First-principles data

Within DFT-r2SCAN, Ba3 In2 O9 W1 [P-3m1, No. 164] is found to have a V/N of 14.5 Å^3/atom.
In2 Ir1 Li1 [Fm-3m, No. 225] was studied in PET-MAD-S 1.6 (machine-learned potential), where its V/N equals 17.0 Å^3/atom. As measured, In2 Ir1 Li1 (Fm-3m) has a volume of 16.88 Å³/atom (diffraction).
Ba1 Ir2 O6 [P-31m, No. 162] was studied in DFT-HSE06, where its V/N equals 15.0 Å^3/atom.
TiZrCrMo3 [R3m] was studied in HISS, where its V/N equals 16.4 Å^3/atom.
Te1 Y1 [P4/nmm, No. 129] was studied in DFT-r2SCAN, where its V/N equals 29.2 Å^3/atom. In experiments on Te1 Y1 (Fm-3m), the volume is 28.57 Å³/atom (diffraction).
Au1 Cu1 Pd4 [P4/mmm, No. 123] was studied in DFT-PBEsol, where its V/N equals 14.4 Å^3/atom.
Ba1 Ni4 Pt4 Sr3 [Pmm2, No. 25] was studied in MACE-MPA-0 (machine-learned potential), where its V/N equals 19.2 Å^3/atom.
O4 Si1 Sn1 [Cmmm, No. 65] (under 10 GPa) was studied in PET-OMat-S+D3(BJ) (machine-learned potential), where its V/N equals 9.7 Å^3/atom.
Ca1 F2 [Fm-3m, No. 225] (+1% strain applied along the [110] axis) was studied in WC, where its V/N equals 13.3 Å^3/atom. When unstrained Ca1 F2 (Fm-3m) is measured, the volume is 13.58 Å³/atom (diffraction).
Within HSE03, Y3CdAl3Ge2 [P-62m] is found to have a V/N of 21.0 Å^3/atom.
Al2Te5 [Cmc21] (+2% biaxial strain in the (001) plane) was studied in r²SCAN+D3(BJ), where its V/N equals 33.8 Å^3/atom.
Within SCAN, K2Te [Fm-3m] is found to have a V/N of 44.6 Å^3/atom. As measured, K2Te (Fm-3m) has a volume of 45.15 Å³/atom (diffraction).
Sn1 V2 [I4/mmm, No. 139] ((100) biaxial strain, ε = -2%) was studied in PET-OMat-S (machine-learned potential), where its V/N equals 15.7 Å^3/atom.
Z-phase TaCrN [P4/nmm] (-1.5% biaxial strain in the (001) plane) was studied in DFT-PBEsol, where its V/N equals 10.6 Å^3/atom.
Within DFT-r2SCAN, Be1 P2 Si1 [I-42d, No. 122] is found to have a V/N of 16.7 Å^3/atom.
Within DFT-PBEsol, Be2 Cd1 Mg1 Se4 [I-4, No. 82] is found to have a V/N of 21.3 Å^3/atom.
Within DFT (LDA), Ga3AlN2As2 [Cm] is found to have a V/N of 15.9 Å^3/atom.
Within DFT-PBEsol, Mg2 Pd2 Zn1 [Immm, No. 71] is found to have a V/N of 16.9 Å^3/atom.
Within vdW-DF-cx, CaAgSbO4 [I-4] (remark: doubtful: it relaxed to a cell whose proportions differ from the given one's by over 8%) is found to have a V/N of 18.5 Å^3/atom.
As1 K1 Li6 O6 [R-3m, No. 166] was studied in AM05, where its V/N equals 9.5 Å^3/atom.
Within optPBE-vdW, Zr4V3CrGe4 [C2/m] is found to have a V/N of 16.9 Å^3/atom.
Within DFT-r2SCAN, Au1 Pd2 Pt1 [P4/mmm, No. 123] is found to have a V/N of 15.7 Å^3/atom.
Cu1 Mo2 [I4/mmm, No. 139] was studied in rVV10, where its V/N equals 15.1 Å^3/atom.
Within DFT-HSE06, Ni6 Pb1 Sn1 [Cmmm, No. 65] is found to have a V/N of 12.9 Å^3/atom.